Simulation summary

When VRu2O6 (P4_2/mnm, tetragonal) is calculated with r²SCAN, the V/N is 10.1 Å^3/atom.
We ran HISS on Cu5Al3 (P3m1) and found that its theoretical band gap E_g is 0.00 eV.
When NbCrBa2O6 (Fm-3m, cubic) (+1.6% uniaxial strain along [111]) is calculated with WC (remark: not the ground state), the V/N is 12.9 Å^3/atom.
We ran PBEsol+SOC on Ni3CoMn2 (Cmmm, orthorhombic) and found that its density of states within about 0.2 eV of the Fermi energy is 1.204 states/eV per atom, its largest on-site spin moment is 2.730 Bohr magnetons and its maximum absolute local orbital moment is 0.049 Bohr magnetons.
We ran DFT-LDA on SnSi7C2 (Cm, monoclinic) (+1.6% biaxial strain in the (001) plane) and found that its density of states within about 0.2 eV of the Fermi energy is 0.043 states/eV per atom.
We ran GGA-PBEsol on Pb2AsP (Amm2) and found that its density of states within about 0.4 eV of the Fermi energy is 0.398 states/eV per atom.
We ran BEEF-vdW on Hg6PbTe7 (R3m, rhombohedral) and found that its theoretical band gap E_g is 0.00 eV.
When Ta2Au2C (R-3m) is calculated with GGA-PBEsol (remark: without LO-TO splitting), the maximum zone-center phonon frequency (no LO-TO splitting) is 684 cm^-1.
We ran TPSS on NiFeSb (P-62m, hexagonal) (remark: not the ground state) and found that its V/N is 14.8 Å^3/atom.
We ran GGA-PBEsol on Sn2MnZr6 (P-62m, hexagonal) (at 4 GPa) and found that its density of states within about 0.2 eV of the Fermi energy is 1.061 states/eV per atom.
When CuInBaS3 (Cmcm, orthorhombic) is calculated with PET-OMAD-S (machine-learned potential), the lowest optical-branch frequency at the BZ center (negative for an imaginary mode) is 48.75 cm^-1.
We ran GGA-PBEsol on Fe3UB2 (P6/mmm, hexagonal) (+4.5% biaxial strain in the (0001) plane) and found that its V/N is 10.9 Å^3/atom. In experiments on unstrained Fe3UB2 (P6/mmm), the volume is 11.04 Å³/atom (diffraction).
We ran HSE06+D3(BJ) on Pt3SeS3Te2 (P3m1) (P3m1 order with 17% unlike pairs) and found that its density of states within about 0.4 eV of the Fermi energy is 0.174 states/eV per atom.
We ran r²SCAN on Mg2ZnHgSSe3 (Pm) (at 1 GPa) and found that its average electron effective mass is 0.14 m_e.
We ran HSE on CdCoAl4O8 (F-43m) and found that its V/N is 10.0 Å^3/atom.
When V3O4Se2 (P3m1) is calculated with HSE06+D3(BJ), the density of states within about 0.2 eV of the Fermi energy is 0.101 states/eV per atom, the spin polarization near the Fermi level is 41.01 % and the largest on-site spin moment is 1.009 Bohr magnetons.